- C2BrNO (space group P-1), at 3 GPa: HSE06+D3 (remark: without LO-TO splitting) highest-frequency Γ mode without LO–TO splitting 2392 cm-1
- AgTaCl6 (space group R-3), at 1 GPa: r²SCAN (remark: without LO-TO splitting) highest-frequency Γ mode without LO–TO splitting 382 cm-1
- MgGeP2 (space group I-42d), biaxially strained by +1% in the (100) plane: HISS+SOC (remark: without LO-TO splitting) highest-frequency Γ mode without LO–TO splitting 401 cm-1
- BaSnWO6 (space group P312), at the lattice parameters of BaPtWO6: PBEsol (remark: without LO-TO splitting) highest-frequency Γ mode without LO–TO splitting 779 cm-1
- α-B: HSE06 (remark: without LO-TO splitting) highest-frequency Γ mode without LO–TO splitting 1211 cm-1
- K6Au4BrCl (space group I4/mmm): HSE06 (remark: without LO-TO splitting) highest-frequency Γ mode without LO–TO splitting 143 cm-1
- HfNi5 (space group Cmmm), biaxially strained by -3% in the (100) plane: r²SCAN (remark: without LO-TO splitting) highest-frequency Γ mode without LO–TO splitting 283 cm-1
- half-Heusler ScPdSb (space group F-43m): PET-OMat-S (machine-learned potential) (remark: without LO-TO splitting) highest-frequency Γ mode without LO–TO splitting 210 cm-1
- SrCdOTe (space group P6_3mc): AM05 (remark: without LO-TO splitting) highest-frequency Γ mode without LO–TO splitting 496 cm-1
- SnGeSeTe (space group Pmn2_1): rVV10 (remark: without LO-TO splitting) highest-frequency Γ mode without LO–TO splitting 169 cm-1
- vacancy-ordered double perovskite Cs2PtBr6 (space group Fm-3m): PBEsol (remark: without LO-TO splitting) highest-frequency Γ mode without LO–TO splitting 232 cm-1
- La3As2S (space group Immm): HSE06 (remark: without LO-TO splitting) highest-frequency Γ mode without LO–TO splitting 219 cm-1
- Nb2Cu3 (space group Immm): PBEsol (remark: without LO-TO splitting) highest-frequency Γ mode without LO–TO splitting 232 cm-1
- SiSnO4 (space group Cmmm): PBEsol (remark: without LO-TO splitting) highest-frequency Γ mode without LO–TO splitting 826 cm-1
- Ti3Rh2CoAl3 (space group P-62m): HSE06 (remark: without LO-TO splitting) highest-frequency Γ mode without LO–TO splitting 379 cm-1
- BaPbWO6 (space group P312), at 4 GPa: r²SCAN (remark: without LO-TO splitting) highest-frequency Γ mode without LO–TO splitting 782 cm-1
- HgSe (space group Pnma): rVV10 (remark: without LO-TO splitting) highest-frequency Γ mode without LO–TO splitting 180 cm-1 [expt.: HgSe (F-43m): highest zone-centre phonon = 133 cm⁻¹ (90 K, Raman scattering)]
- Rb2H2Te (space group C2/c), biaxially strained by +1.6% in the (100) plane: r²SCAN (remark: without LO-TO splitting) highest-frequency Γ mode without LO–TO splitting 4291 cm-1
- MgHgZn2Te4 (space group P3m1), biaxially strained by -3% in the (0001) plane: r²SCAN (remark: without LO-TO splitting) highest-frequency Γ mode without LO–TO splitting 289 cm-1
- La2S3 (space group R-3), at the lattice parameters of Lu2S3: PBEsol (remark: without LO-TO splitting) highest-frequency Γ mode without LO–TO splitting 409 cm-1
- Ag5Cu (space group P4/mmm): r²SCAN (remark: without LO-TO splitting) highest-frequency Γ mode without LO–TO splitting 188 cm-1
- LaAuSe2 (space group Pnnm), biaxially strained by -4.5% in the (010) plane: PET-OMat-S+D3(BJ) (machine-learned potential) (remark: without LO-TO splitting) highest-frequency Γ mode without LO–TO splitting 228 cm-1
- Sr4CdCuP2As2 (space group Pm): PBEsol (remark: without LO-TO splitting) highest-frequency Γ mode without LO–TO splitting 346 cm-1
- LaMnSi (space group P4/nmm): r²SCAN (remark: doubtful: it relaxed to a cell whose proportions differ from the given one's by over 8%; without LO-TO splitting) highest-frequency Γ mode without LO–TO splitting 278 cm-1
- Cs3RbTe2 (space group P-4m2): LDA (remark: without LO-TO splitting) highest-frequency Γ mode without LO–TO splitting 88 cm-1
- ScNi5 (space group F-43m), biaxially strained by -0.8% in the (111) plane: HSE06 (remark: without LO-TO splitting) highest-frequency Γ mode without LO–TO splitting 406 cm-1
- CaMg5P4 (space group P-3m1), biaxially strained by +1.6% in the (0001) plane: PBEsol (remark: without LO-TO splitting) highest-frequency Γ mode without LO–TO splitting 341 cm-1
- BaSrNF (space group R3m): PET-MAD-S 1.6 (machine-learned potential) (remark: without LO-TO splitting) highest-frequency Γ mode without LO–TO splitting 437 cm-1
- stannite Cu2CdSiTe4: r²SCAN (remark: without LO-TO splitting) highest-frequency Γ mode without LO–TO splitting 350 cm-1
- Sc3PtZn3Si2 (space group P-62m): PBEsol (remark: without LO-TO splitting) highest-frequency Γ mode without LO–TO splitting 326 cm-1
- Mg3Zn2 (space group P-3m1): PET-MAD-S 1.6 (machine-learned potential) (remark: without LO-TO splitting) highest-frequency Γ mode without LO–TO splitting 288 cm-1
- GaAlAsSb (space group P3m1): PET-OMAD-S (machine-learned potential) (remark: without LO-TO splitting) highest-frequency Γ mode without LO–TO splitting 348 cm-1